DFT results

Calculations on Pt₃Au₆ZnHg₂ (Cmm2) (ε_biax = -1% in the (100) plane) with HSE yield a density of electronic states g(E) within roughly 0.4 eV on either side of the Fermi level of 0.247 states/eV per atom and an average in-plane normal stress (+ tensile, − compressive) of -1.252 GPa. With vdW-DF3-opt2, we obtain for InGaSe₃ (P6₃/mmc) an elastic stiffness c44 of 24.92 GPa and a Voigt-Reuss-Hill Poisson ratio ν_VRH of 0.380. With r²SCAN, we obtain for Na₂MgZrTe₄ (P2/m) an average Te-site bond length (6 nearest neighbors) of 3.085 Å. With GGA-PBEsol, we obtain for ordered In₀.₂₅Ga₀.₂₅Al₀.₅Sb₀.₅As₀.₅ (Cm) (uniaxially strained by +1.2% along [010]) a total energy per atom referenced to zero strain of 0.938 meV per atom and a uniaxial stress (tension positive) of 0.923 GPa. With LDA, we obtain for MgLa₂ZrO₆ (R3̄) an average volume per atom of 13 Å³/atom. Calculations on Ge₃Si₆C (Cm) ([001] axis strained by +3%, remaining dimensions unchanged) with GGA-PBEsol yield a total energy per atom referenced to zero strain of 10.50 meV per atom and a uniaxial stress (tension positive) of 5.875 GPa. With GGA-PBEsol, we obtain for Pd (R3̄m) an average volume per atom of 15 Å³/atom. Measurements on Pd (Fm-3m) find a volume of 14.71 Å³/atom (diffraction). With rev-vdW-DF2, we obtain for ordered TiPtSn₀.₇₅Si₀.₂₅ (Pmm2) a calculated E_gap of 0.8 eV. With SevenNet-0+D3(BJ) (machine-learned potential), we obtain for WO2 (R3m) (remark: without LO-TO splitting) a highest phonon wavenumber at q = 0 (without LO–TO splitting) of 686 cm^-1. Calculations on TiAu2 (I4/mmm) (+2.4% uniaxial strain along [100]) with HSE (remark: without LO-TO splitting) yield a highest phonon wavenumber at q = 0 (without LO–TO splitting) of 220 cm^-1. With r²SCAN, we obtain for CsLiZnTe₂ (I4̄m2) a frequency of the lowest Γ-point optical mode (negative values denote imaginary frequencies) of 52.77 cm^-1, an average lattice thermal conductivity at 300 K of 1.498 W/mK, a lattice thermal conductivity perpendicular to the c axis at 300 K of 1.816 W/mK, a c-axis κ_lat at 300 K of 0.861 W/mK and a κ_l,avg (300 K, no isotope scattering) of 1.530 W/mK. Calculations on HfAgCuIn (F4̄3m) with PET-MAD-S 1.6 (machine-learned potential) (remark: without LO-TO splitting) yield a highest phonon wavenumber at q = 0 (without LO–TO splitting) of 158 cm^-1. With rVV10, we obtain for Ca₃Tl₃SeS₂Cl₃ (Cm) (uniaxially strained by +2% along [100]) a total energy per atom referenced to zero strain of 1.428 meV per atom and a uniaxial stress (tension positive) of 0.804 GPa. Calculations on Ta₂WSnSe₈ (P3m1) with r²SCAN+rVV10 yield an average volume per atom of 23 Å³/atom. Calculations on Ca₃Li₂Zn₂P₄ (P3̄m1) with r²SCAN yield a conduction-band effective mass of 0.20 m0. Calculations on hexagonal close-packed Al with HISS (remark: without LO-TO splitting) yield a highest phonon wavenumber at q = 0 (without LO–TO splitting) of 317 cm^-1.